Calculated properties

crystal	symmetry	method	result	measured
Ti₃MnFe₄Co₄AlSi₃	#225	r2SCAN	largest atomic moment 2.81 μB; magnetisation 0.38 T; size of the spin polarisation at Fermi level 100 %; lead of parallel spins over the best other order 33 meV per magnetic atom	-
Zn₂CrS₄	#12	r2SCAN+rVV10	largest atomic moment 2.80 μB; magnetisation 0.00 T; lead of parallel spins over the best other order -7 meV per magnetic atom	-
SrRuO(O₂)₂	#124	r2SCAN	largest atomic moment 0.78 μB; magnetisation 0.00 T; lead of parallel spins over the best other order -135 meV per magnetic atom	-
cubic perovskite SrFeO3	Pm-3m	r2SCAN	largest atomic moment 3.21 μB; magnetisation 0.82 T; size of the spin polarisation at Fermi level 13 %; lead of parallel spins over the best other order 7 meV per magnetic atom	ordered moment 2.7 μB (cubic perovskite, for Fe, spiral order, near-stoichiometric oxygen), saturation moment per atom 0.7 μB (in a saturating field, 4 K, pulsed-field magnetization along [111])